Simulation summary

Formula; Space group; Functional; Result; expt.
marcasite-type OsP2; Pnnm; r2SCANh; volume 14.6 Å³ per atom; volume = 14.64 Å³/atom (diffraction)
monoclinic Ca₂AlNbO₆; P2₁/c, monoclinic; RPBE; theoretical least direct gap 3.56 eV; -
trigonal Zn₃In₂S₆; P3m1, trigonal; SCAN; "lattice constant a 3.864 Å; lattice constant c 18.211 Å"; a = 3.87, c = 18.9 Å (diffraction)
B3 AlP; -; PBE0; TO phonon at Γ 444 cm⁻¹; zone-centre TO phonon = 54.6 meV (300 K)
hexagonal Sc₅Sn₃; P6₃/mcm, hexagonal; vdW-DF2; net magnetic moment 0.00 μB per atom; -
w-AlN; -; revPBE+D3; volume 10.3 Å³ per atom; volume = 10.43 Å³/atom (diffraction)
defect chalcopyrite HgGa₂S₄; -; DFT-PBEsol; formation energy -0.57 eV per atom; -
Sc5Pb3; P63/mcm; vdW-DF3-opt2; formation energy -0.51 eV per atom; formation enthalpy = -490.4 kJ/mol, or -0.6353 eV/atom (high-temperature direct synthesis calorimetry)